formula, space group, method, remark, result, experimental value
HgAg2GeTe3S, No. 8, "HSE06 with spin-orbit coupling where it matters, over all directions", -, m_e* 0.16 m0, -
BiLa4Te7, No. 111, "Meep, on r2SCAN+rVV10", -, extinction ratio of the wire grid at 365 nm 28.2 dB; transmittance of the wire-grid polariser at a wavelength of 365 nm 66 %, -
Ga4Tb3Pr2, No. 14, r2SCAN+rVV10, 4f moments left out, net magnetization 0.00 μB/atom, -
MnP-type NiSi, Pnma, r2SCAN, -, bulk modulus K 181 GPa, "bulk modulus 165 GPa (powder, 300 K, synchrotron X-ray diffraction in a diamond anvil cell)"
Fe8V4Tb, No. 139, "r2SCAN+DMFT at 600 K with a fixed double counting, paramagnetic, with an assumed rate for phonons", -, DMFT resistivity at 600 K 94 μΩ-cm; Seebeck coefficient S of the paramagnetic phase at T = 600 K from DMFT -1 μV K⁻¹, -
GaCu2BS4, No. 82, r2SCANh, -, calculated band-gap energy 2.91 eV, -
In3AsS3, No. 160, HSE06, -, calculated smallest valence-to-conduction band separation at the same k-point 1.73 eV, -
MnLa4OS6, No. 186, r2SCAN, -, calculated band-gap energy 2.12 eV, -